We ran GGA-PBEsol on Ba2BiSbO6 (P4/mmm) and found that its cell volume per atom is 15.8 Å³/atom. Measurements on Ba2BiSbO6 (R-3) find a volume of 15.66 Å³/atom (diffraction).
We ran SevenNet-0 (machine-learned potential) on SrAl2SnO6 (P4/mmm, tetragonal) (at 8 GPa) and found that its cell volume per atom is 10.2 Å³/atom.
We ran GGA-PBEsol on NbAg (Pmma) and found that its cell volume per atom is 16.8 Å³/atom.
When BaTiO3 (Amm2, orthorhombic) is calculated with r²SCAN, the cell volume per atom is 13.1 Å³/atom. Measurements on it find a volume of 12.87 Å³/atom (diffraction).
When cubic perovskite AgNbO3 is calculated with AM05, the m_h* (harmonic average over directions) is 1.536 m0.
When TiMo2ReS8 (Imm2) (+1% uniaxial strain along [100], other dimensions held) is calculated with vdW-DF-C09, the D(E) averaged from about 0.4 eV below to about 0.4 eV above E_F is 0.186 states/eV per atom, the strain-induced change in total energy is 1.141 meV/atom and the axial stress under uniaxial loading (tensile positive) is 2.119 GPa.
When AuAlCl4 (C2/m, monoclinic) is calculated with PBE+D3(BJ), the lattice parameter along the a axis is 11.64 angstrom, the unit cell dimension b is 3.451 angstrom, the c is 7.057 angstrom, the density is 4.379 g/cm3, the average nearest-neighbour interatomic distance is 2.393 angstrom and the cell angle beta (conventional cell) is 101.9 deg.
We ran r²SCAN on SiC (P3m1, trigonal) and found that its structural energy difference relative to the P63mc form is 0.99 meV/atom.
We ran optB88-vdW on BaSnO2 (P4mm, tetragonal) and found that its CBM effective mass is 0.44 m0.
When Ti3WIrCu5 (Amm2) (at 2 GPa) is calculated with r²SCAN, the lattice parameter along the a axis is 4.381 angstrom, the unit cell dimension b is 4.365 angstrom, the c is 14.20 angstrom, the density is 10.24 g/cm3, the average nearest-neighbour interatomic distance is 2.567 angstrom and the shortest Cu–X distance (X in the first shell) is 2.495 angstrom.
When cubic RbCdCl3 is calculated with PW91, the incompressibility is 31 GPa.
When SnCP2H5I3 (Amm2, orthorhombic) is calculated with GGA-PBE, the cell volume per atom is 27.3 Å³/atom.
When Bi2TiAlO6 (P4/mmm) is calculated with GGA-PBE, the enthalpy of formation is -1.99 eV per atom.
We ran r²SCAN on Nb2O5 (Cm, monoclinic) (remark: doubtful) and found that its average nearest-neighbour interatomic distance is 1.916 angstrom.
We ran GFN1-xTB (tight binding) on Ga7P4As2Sb (Cm, monoclinic) and found that its lowest zone-center optical phonon frequency (negative if imaginary) is 38.22 1/cm.
We ran r²SCAN on HfVSiGe (Pmm2) and found that its D(E) averaged from about 0.2 eV below to about 0.2 eV above E_F is 0.613 states/eV per atom.